We ran DFT (PBEsol) on ordered Na0.25K0.75Br (space group Cmmm) and found that its hole conductivity effective mass (directional harmonic mean) is 1.192 m0, its GH is 8.73 GPa, its aggregate Young's modulus Y (VRH) is 22.29 GPa, its highest Gamma-point phonon wavenumber of the calculated cell is 154.0 1/cm, its Poisson's ratio from the Hill-averaged bulk and shear moduli is 0.276 and its polycrystalline longitudinal elastic wave velocity vl is 3.117 km s⁻¹. When Li6YLuSb4 (space group C2/m) is calculated with HISS, the atomic volume is 20.9 Å3/atom. When InBPSb (space group R3m) is calculated with MACE-MPA-0 (machine-learned potential), the wavenumber of the lowest-lying optical phonon at the Brillouin zone centre (negative if imaginary) is 21.57 1/cm. We ran DFT (r2SCAN) on CdZn6S7 (space group R3m) (shear strain of +5.4% between the [11-20] and [0001] directions) and found that its wavenumber of the lowest-lying optical phonon at the Brillouin zone centre (negative if imaginary) is 29.68 1/cm. When LaTaAsO (space group P4/nmm) is calculated with DFT (PBEsol), the atomic volume is 18.8 Å3/atom. We ran DFT (r2SCAN) on SrAgSCl (space group P4/nmm) (+2.4% [001] uniaxial strain, lateral dimensions fixed) (remark: without LO-TO splitting) and found that its ω_max(Γ) is 269 1/cm. We ran TASK on Mg2HgP2 (space group P3m1) (remark: doubtful) and found that its CBM effective mass is 0.31 m0. We ran PET-OMat-S (machine-learned potential) on ZrMo2SiC4 (space group P3m1) and found that its GH is 72.68 GPa, its aggregate Young's modulus Y (VRH) is 192.9 GPa, its stiffness matrix element C11 is 322.9 GPa, its stiffness matrix element C12 is 185.1 GPa, its stiffness matrix element C13 is 110.2 GPa and its stiffness matrix element C33 is 253.8 GPa. We ran PBEsol+D3(BJ) on Cd2HgSSe2 (space group P3m1) and found that its stiffness matrix element C44 is 11.15 GPa, its Poisson's ratio from the Hill-averaged bulk and shear moduli is 0.395, its polycrystalline longitudinal elastic wave velocity vl is 3.485 km s⁻¹, its transverse wave speed cT in a polycrystalline solid is 1.451 km s⁻¹ and its θD from elastic constants is 162.9 K. We ran GFN1-xTB (tight binding) on ordered Zr0.25Ti0.75S2 (space group R-3m) (remark: doubtful: the cell and its end members may not have kept one structure) and found that its energy relative to the composition-weighted average of TiS2 and ZrS2 in their Fd-3m forms is -42.11 meV/atom. When ZrGa2-type TiAl2 (shear strain of +4.5% between the [100] and [001] directions) is calculated with MACE-MPA-0 (machine-learned potential) (remark: without LO-TO splitting), the ω_max(Γ) is 357 1/cm. We ran DFT (r2SCAN) on Ru2PtAl3 (space group Cmmm) (under 4.5 GPa) and found that its wavenumber of the lowest-lying optical phonon at the Brillouin zone centre (negative if imaginary) is 116.8 1/cm. We ran DFT (r2SCAN) on Pb4SSe2Te (space group R3m) (under biaxial strain of +1.5% in the (11-20) plane) and found that its total energy per atom referenced to zero strain is 2.918 meV/atom and its average in-plane stress (tensile positive) is 0.938 GPa. We ran optPBE-vdW on Ni6SnSb (space group P-6m2) and found that its atomic volume is 13.2 Å3/atom. In experiments on unstrained MgMoN2 (P63/mmc), the volume is 9.68 Å³/atom (298 K, diffraction). When rocksaline MgMoN2 (uniaxial [0001] strain of +2%) is calculated with vdW-DF-C09, the atomic volume is 9.9 Å3/atom. We ran DFT (PBEsol) on GeSi3 (space group P3m1) (at 8 GPa) and found that its wavenumber of the lowest-lying optical phonon at the Brillouin zone centre (negative if imaginary) is 60.85 1/cm. We ran DFT (PBEsol) on CoPd7 (space group I4/mmm) and found that its wavenumber of the lowest-lying optical phonon at the Brillouin zone centre (negative if imaginary) is 108.2 1/cm. When ScInTe2 (space group Cm) is calculated with DFT (PBEsol), the N(E) within ~0.4 eV of EF is 0.246 states/eV per atom. We ran DFT (r2SCAN) on Pt4SnSi3S4 (space group P1) and found that its calculated energy gap is 1.14 eV. We ran DFT (PBEsol) on Hf2N2Te (space group Immm) and found that its heat of formation is -1.54 eV/atom. We ran DFT (PBEsol) on CaCdZn2Se4 (space group Pmm2) and found that its CBM effective mass is 0.13 m0. When Ag4TiTe3S (space group Cm) is calculated with hybrid DFT (HSE06), the highest Gamma-point phonon wavenumber of the calculated cell is 377.5 1/cm and the energy relative to the composition-weighted average of Ag4TiTe4 and Ag4TiS4 in their I-42m forms is 5.095 meV/atom. When RbKAuBi (space group P2_1/m) is calculated with BEEF-vdW, the calculated min. direct gap is 0.777 eV. When BeHg3S4 (space group I-42m) is calculated with PET-OMat-S (machine-learned potential), the wavenumber of the lowest-lying optical phonon at the Brillouin zone centre (negative if imaginary) is 34.78 1/cm.